| Crystal | Symmetry | System | observed | Functional | Remark | Maximum zone-center phonon frequency (no LO-TO splitting) [cm⁻¹] |
|---|---|---|---|---|---|---|
| C11b Cr2Al | I4/mmm | - | - | MACE-MPA-0 (machine-learned potential) | without LO-TO splitting | 343 |
| SrCu₂In₅ | C2/m, no. 12 | - | - | MACE-MPA-0 (machine-learned potential) | without LO-TO splitting | 181 |
| Mg₆SeTe₅ | R3, no. 146 | +3% biaxial strain in the (10-10) plane, other dimensions held | - | HSE06 hybrid DFT | without LO-TO splitting | 257 |
| In₂AlNSb₂ | P3m1, no. 156 | - | - | HSE06 hybrid DFT | without LO-TO splitting | 696 |
| Ni₂Sn | Fd3̄m, no. 227 | - | - | SevenNet-l3i5 (machine-learned potential) | without LO-TO splitting | 336 |
| YScCS | P3̄m1, no. 164 | - | - | DFT (PBEsol) | without LO-TO splitting | 566 |
| Sc4HfTiIn6 | I4/mmm | +2.25% biaxial strain in the (001) plane, other dimensions held | - | r2SCAN meta-GGA | without LO-TO splitting | 227 |
| CaAuHg3 | I4mm | - | - | r2SCAN meta-GGA | without LO-TO splitting | 136 |
| PN₂F₅ | P1, no. 1 | - | - | HSE06+D3(BJ) | without LO-TO splitting | 2473 |
| MgCd2PbSSe3 | Pm | on the lattice of MgCd2HgSSe3 | - | HSE06 hybrid DFT | without LO-TO splitting | 367 |
| GeP2 | Pa-3 | at 8 GPa | - | r2SCAN meta-GGA | without LO-TO splitting | 514 |
| Al₃PAs₂ | P3m1, no. 156 | - | - | GFN1-xTB (tight binding) | without LO-TO splitting | 408 |
| Sc₃As₂S | P3̄m1, no. 164 | +3.6% biaxial strain in the (0001) plane | - | r2SCAN meta-GGA | without LO-TO splitting | 270 |
| MgTi₅ | P6̄m2, no. 187 | at 15 GPa | - | EAM (force field) | without LO-TO splitting | 390 |
| LuH2I | R-3m | - | - | r2SCAN+D3(BJ) | without LO-TO splitting | 1236 |
| super-Cmcm InSb | - | +2.4% uniaxial strain along [100] | unstrained InSb (F-43m): highest zone-centre phonon = 184.8 cm⁻¹ | optPBE-vdW | without LO-TO splitting | 150 |